Calculated properties

When TiMnRhPb in F-43m is calculated with DFT (r2SCAN), the V/N is 15.4 A^3/atom.

We ran DFT (r2SCAN) on ordered In<sub>0.6</sub>Al<sub>0.4</sub>P<sub>0.8</sub>Sb<sub>0.2</sub> in Imm2, #44 (uniaxial strain ε = -0.8% along [100]) and found that its V/N is 25.1 A^3/atom.

We ran PET-OMAD-S (machine-learned potential) on ordered In<sub>0.5</sub>Al<sub>0.5</sub>P in Pmn2<sub>1</sub>, #31 and found that its V/N is 22.8 A^3/atom.

When PtK<sub>2</sub>P<sub>2</sub> in Cmcm, #63 is calculated with SCAN+rVV10, the V/N is 25.6 A^3/atom.

When Zr<sub>2</sub>MgC in R-3m, #166 is calculated with DFT (PBEsol), the V/N is 18.4 A^3/atom.

We ran rVV10 on Cu<sub>2</sub>TeF<sub>6</sub> in R-3, #148 and found that its V/N is 12.9 A^3/atom.

When ordered In<sub>0.25</sub>Al<sub>0.75</sub>P<sub>0.75</sub>Sb<sub>0.25</sub> in Pmm2, #25 (-1.5% isotropic strain within the (001) plane) is calculated with r2SCAN+rVV10, the V/N is 23.3 A^3/atom.

When AgSe<sub>2</sub>O<sub>5</sub> in C2/c, #15 is calculated with SevenNet-0+D3(BJ) (machine-learned potential), the V/N is 16.0 A^3/atom.

We ran PET-MAD-S 1.6 (machine-learned potential) on Ag<sub>4</sub>SrP<sub>2</sub> in R-3m, #166 and found that its V/N is 20.1 A^3/atom.

Experimentally, unstrained Co2N (Pnnm) has a volume of 9.52 Å³/atom (diffraction). When dicobalt nitride in Pnnm, #58 (+1.6% isotropic strain within the (001) plane) is calculated with hybrid DFT (HSE06), the V/N is 8.8 A^3/atom.

We ran MS2 on Ba2AgAs in Fm-3m and found that its V/N is 32.2 A^3/atom.

When MoTaAs<sub>2</sub> in Imm2, #44 is calculated with optPBE-vdW, the V/N is 17.3 A^3/atom.

When Co<sub>2</sub>NiSi<sub>2</sub> in P3m1, #156 is calculated with HSE03, the V/N is 11.4 A^3/atom.

When Ga<sub>3</sub>Cu<sub>2</sub>Sc in P6/mmm, #191 is calculated with hybrid DFT (HSE06), the V/N is 15.7 A^3/atom.

When ordered RaSr<sub>0.5</sub>Ca<sub>0.5</sub>Br<sub>4</sub> in C2/m, #12 (uniaxial strain ε = +3% along [010]) is calculated with DFT (r2SCAN), the V/N is 36.8 A^3/atom.

In experiments on Lu2Si2O7 (C2/m) at ambient pressure, the volume is 12.51 Å³/atom (293 K, diffraction). When β-lutetium pyrosilicate (4 GPa) is calculated with hybrid DFT (HSE06), the V/N is 12.3 A^3/atom.